DFT results

Task: estimate the DFT (PBEsol) result for wurtzite SiC.
Answer: enthalpy of formation -0.27 eV atom⁻¹
Experiment gives SiC (β, F-43m) a formation enthalpy of -65 kJ/mol (298.15 K).

Task: estimate the DFT (PBE) result for HfVSe4 (P2/m) (remark: doubtful: it includes the strain energy of another functional's geometry).
Answer: enthalpy of formation -0.98 eV atom⁻¹

Q: What does DFT (LDA) give for chalcopyrite CuInSe2 (remark: doubtful: it includes the strain energy of another functional's geometry)?
A: The enthalpy of formation is -0.40 eV atom⁻¹.
In experiments on it, the formation enthalpy is -200 kJ/mol.

Q: What does PBE+D3(BJ) give for Sb4S3Te3 (Cm)?
A: The enthalpy of formation is -0.20 eV atom⁻¹.

Q: What does PET-OMAD-S+D3(BJ) (machine-learned potential) give for BiSbSe2Te (C2/m)?
A: The enthalpy of formation is -0.24 eV atom⁻¹.

Q: What does PBE+D3(BJ) give for an atomically thin sheet of Bi2Sb2SeTe5 (C2/m) (1 ML)?
A: The enthalpy of formation is -0.12 eV atom⁻¹.

Q: What does MACE-MPA-0 (machine-learned potential) give for HfTiSi6O16 (C2)?
A: The enthalpy of formation is -3.04 eV atom⁻¹.

Q: What does DFT (PBEsol) give for Hf2ZrTiN4 (Pmmm)?
A: The enthalpy of formation is -1.95 eV atom⁻¹.

Q: What does DFT (PBE) give for AlH3 (Pnnm) (remark: doubtful: it includes the strain energy of another functional's geometry)?
A: The enthalpy of formation is 0.00 eV atom⁻¹.
Experiment gives it a formation enthalpy of -7.1 kJ/mol (powder, DSC).

Q: What does DFT (PBEsol) give for Cd12S9Te2Se (P31m)?
A: The enthalpy of formation is -0.55 eV atom⁻¹.

Q: What does PET-OMat-S (machine-learned potential) give for Hf2Ni8As3P (Amm2)?
A: The enthalpy of formation is -0.56 eV atom⁻¹.

Q: What does revTPSS give for CsKSe (F-43m) (remark: doubtful: it includes the strain energy of another functional's geometry)?
A: The enthalpy of formation is -1.11 eV atom⁻¹.